compound	space group	case	method	remark	result	expt.
RuCuAl	F-43m	-	PBEsol	-	mean atomic volume 15 Å^3/atom	-
Mg2Zn3CdO6	Cm, no. 8	-	PBE	-	calculated VBM–CBM gap 1.0 eV	-
Bi2FeAlO6	R3, no. 146	-	PBEsol	not the ground state	largest on-site spin moment 3.950 Bohr magnetons	-
hexagonal La2O3	P-3m1	F substituting for O (6-fold site), under -1% of biaxial strain in the (0001) plane, 11.1% F	PBEsol	-	calculated widest band gap in the vicinity of the Fermi level 3.111 eV; calculated energy gap between occupied and unoccupied states 0.000 eV	undoped La2O3 (P-3m1): band gap = 5.4 eV (single crystal, optical absorption edge)
β-InSe	P63/mmc	Pb substituting for In, 1 in 16	LDA	doubtful	net spin magnetic moment per cell 0.438 Bohr magnetons; largest on-site spin moment 0.044 Bohr magnetons	-
SnCSi	P3m1, no. 156	-	PBEsol	-	length of lattice vector a 3.640 Å; length of lattice vector c 8.998 Å; mass density 5.107 g/cm3; average nearest-neighbor distance ⟨dNN⟩ 2.110 Å; minimum distance between any two atoms 1.896 Å	-
SnGeSeTe	R3m	(010) surface, 8.4 Å film	optB88-vdW	doubtful: it includes the strain energy of another functional's geometry	γ_surf 0.4 J/m^2	-
Pd6NiPtGe4Si4	Cm, no. 8	-	LAK	doubtful: it includes the strain energy of another functional's geometry	formation energy referenced to the Pm phases of Pd3NiGe2Si2 and Pd3PtGe2Si2 -1.358 meV/atom	-